Benchmark for C6H5Cl3KNO5Ru (P-1)

### Volume
| source | value | notes |
|---|---|---|
| r2SCAN+rVV10 | 13.92 Å³/atom | calculated |
| measured | 14.51 Å³/atom | 200 K, diffraction |